{"compound": "grumiplucite (Bi₂HgS₄)", "space_group": "C2/m, No. 12", "observed": "band gap = 1.41 eV (powder, diffuse reflectance)", "method": "HSE06 hybrid DFT", "theoretical least direct gap [eV]": 1.70, "theoretical band gap with spin-orbit coupling [eV]": 1.34}
{"compound": "monoclinic ordered In₀.₅Ga₁.₅O₃", "space_group": "Cm, No. 8", "observed": "In0.5Ga1.5O3 (alloy, monoclinic beta-Ga2O3 type (dominant), C2/m): band gap = 4.55 eV (film)", "method": "HSE06 hybrid DFT", "theoretical least direct gap [eV]": 3.61}
{"compound": "BaTi4O9", "space_group": "Pmmn", "observed": "density = 4.6 g/cm³ (pycnometric)", "method": "HSE06 hybrid DFT", "theoretical least direct gap [eV]": 4.74, "density [g/cm³]": 4.53, "energy above competing phases [meV/atom]": 8}
{"compound": "scheelite-type calcium molybdenum oxide", "system": "NSP calculation", "observed": "CaMoO4 (tetragonal scheelite, I41/a): band gap = 4.5 eV (single crystal, optical absorption)", "method": "r2SCAN meta-GGA", "theoretical least direct gap [eV]": 3.81}
{"compound": "Ca₃Ga₂Si₃O₁₂ garnet", "method": "HSE06 hybrid DFT", "theoretical least direct gap [eV]": 6.51}
{"compound": "trigonal Bi₄CdSe₇", "space_group": "P3̄m1, No. 164", "method": "HSE06 hybrid DFT", "theoretical least direct gap [eV]": 0.86}
{"compound": "orthorhombic ordered Ba₀.₅Ca₀.₅TiO₃", "space_group": "Amm2, No. 38", "method": "HSE06 hybrid DFT", "theoretical least direct gap [eV]": 4.52, "theoretical band gap with spin-orbit coupling [eV]": 3.73, "density [g/cm³]": 4.80, "energy above competing phases [meV/atom]": 22}
{"compound": "orthorhombic Cs₂Zn₃S₄", "space_group": "Ibam, No. 72", "method": "HSE06 hybrid DFT", "theoretical least direct gap [eV]": 4.09}
{"compound": "orthorhombic Tl₂CdTe₂", "space_group": "Ibam, No. 72", "method": "HSE06 hybrid DFT", "theoretical least direct gap [eV]": 1.63}
{"compound": "Aurivillius-phase strontium bismuth tantalum oxide", "space_group": "Cmc2₁, No. 36", "observed": "band gap = 3.94 eV (photoconductivity)", "method": "HSE06 hybrid DFT", "theoretical least direct gap [eV]": 3.75}
{"compound": "orthorhombic CuAlTeS", "space_group": "I2₁2₁2₁, No. 24", "method": "HSE06 hybrid DFT", "theoretical least direct gap [eV]": 1.77, "theoretical band gap with spin-orbit coupling [eV]": 1.65}
{"compound": "orthorhombic Ba₅Sb₄", "space_group": "Cmce, No. 64", "method": "HSE06 hybrid DFT", "theoretical least direct gap [eV]": 1.12, "theoretical band gap with spin-orbit coupling [eV]": 0.70}
{"compound": "stillwellite-type calcium borophosphate", "method": "HSE06 hybrid DFT", "theoretical least direct gap [eV]": 7.38}
{"compound": "tetragonal KSn₂Br₅", "space_group": "I4/mcm, No. 140", "method": "HSE06 hybrid DFT", "theoretical least direct gap [eV]": 3.15}
{"compound": "orthorhombic ZnFeRhO₄", "space_group": "Imma, No. 74", "method": "HSE06 hybrid DFT", "theoretical least direct gap [eV]": 2.31, "density [g/cm³]": 6.33, "energy above competing phases [meV/atom]": -3}
{"compound": "triclinic FeSc₇W₁₂O₄₈", "space_group": "P1, No. 1", "method": "HSE06 hybrid DFT", "theoretical least direct gap [eV]": 4.37}